Calculated properties

Formula  Symmetry  System  Functional  Remark  Result  lab value
K2V2Mo2SiO12  P212121, orthorhombic  -  r²SCAN+rVV10  -  highest magnetic moment on any atom 1.35 μ_B; magnetization 0.00 T; energy of the lowest non-ferromagnetic order relative to the ferromagnetic state -6 meV per magnetic atom  -
NaLiMgSiTe4  I-4, tetragonal  -  r2SCAN  -  calculated density 3.80 g/cm^3; decomposition energy ΔEd (compound minus competing phases) 12 meV atom⁻¹; cohesive energy per atom 3.02 eV/atom  -
Tl3AsO4  P63  -  HSE06  -  volume 23.8 Å³/atom  -
MgTi6Ru7  R-3  (11-20) surface  r2SCAN  -  surface energy γ 2.70 J/m^2  -
GaGe2Sb  I-42d, tetragonal  -  the study of doping limits (r²SCAN+rVV10, against HSE06's band edges)  -  n-type doping limit below the conduction band minimum 0.41 eV; p-type pinning level E_pin − E_VBM -0.39 eV  -
PdBe4Zn  F-43m, cubic  -  r2SCAN  -  formation energy per atom -0.32 eV/atom  -
Mg2InO2(BO3)  Pbam  (201) surface  r²SCAN+rVV10  -  surface energy γ 1.27 J/m^2  -
Ir2Te3Se3  Pmn21  -  r²SCAN+rVV10  -  formation energy per atom -0.32 eV/atom  -
Zn2Ta2O7  C2/c, monoclinic  -  r²SCANh  -  theoretical E_gap 4.22 eV  -
B2 HfPd  -  -  r2SCAN  -  calculated density 13.06 g/cm^3; decomposition energy ΔEd (compound minus competing phases) 87 meV atom⁻¹; cohesive energy per atom 5.83 eV/atom; DOS at EF 0.83 per eV per atom  -
Sr2GaTaO6  I4/m, tetragonal  (110) surface plane  r2SCAN  -  surface energy γ 1.38 J/m^2  -
Zn7Be15Ga2Te24  P1, triclinic  -  r²SCANh  -  volume 24.8 Å³/atom  -
Pt3Ag  R-3m, rhombohedral  -  r2SCAN  -  bulk modulus B0 217 GPa  -
Li9Hf27N32  R-3m  -  r2SCAN  -  shear elastic modulus 167 GPa; E-modulus 400 GPa  -
FeCoSi2  P21, monoclinic  -  revTPSS  -  volume 10.6 Å³/atom  -
PdGe11O24  C2/c, monoclinic  -  r²SCANh  -  volume 9.1 Å³/atom  -
PbMgIn4Te4I4  P3m1, trigonal  -  r²SCAN+rVV10  -  formation energy per atom -0.66 eV/atom  -
CuMg4O5  P21/m  (50-1) surface  r²SCAN+U  -  surface energy γ 0.90 J/m^2  -
ScAl3O6  Pna21  (011) surface  r2SCAN  may be polar  surface energy γ 1.39 J/m^2  -
Cu2HgGeTeSe3  Cm, monoclinic  -  r²SCAN+rVV10  -  calculated density 6.58 g/cm^3; decomposition energy ΔEd (compound minus competing phases) 25 meV atom⁻¹; cohesive energy per atom 3.20 eV/atom  -
Nb3AlSi2Sb3  Pmmn, orthorhombic  -  r²SCAN+rVV10  -  net magnetization 0.00 Bohr magnetons per atom  -
Sc7As3S6  P-31m, trigonal  -  r2SCAN  -  bulk modulus B0 69 GPa  -
MoOF4  P21/c, monoclinic  -  r²SCAN+rVV10  -  volume 14.0 Å³/atom  volume 15.25 Å³/atom (diffraction)
W2NiOsB2  Pmn21, orthorhombic  (120) surface plane, treated as non-magnetic  r2SCAN  -  work function φ 4.98 eV  -